DFT results

Experimentally, RuAl (Pm-3m) has a volume of 13.39 Å³/atom (diffraction). CsCl-type RuAl was studied in MACE-MPA-0 (machine-learned potential), where its average volume per atom equals 13.6 Å³/atom. Co₆TiGe₆ in P6/mmm (-2.4% isotropic strain within the (11-20) plane) was studied in CHGNet 0.3.0 (machine-learned potential), where its average volume per atom equals 12.8 Å³/atom. Within DFT-r2SCAN, ordered W₀.₅Mo₀.₅N in Pmma (+2% uniaxial deformation along [010]) is found to have an average volume per atom of 10.2 Å³/atom. Ag₂KSbTe₄ in I-42m was studied in DFT (LDA), where its average volume per atom equals 34.6 Å³/atom.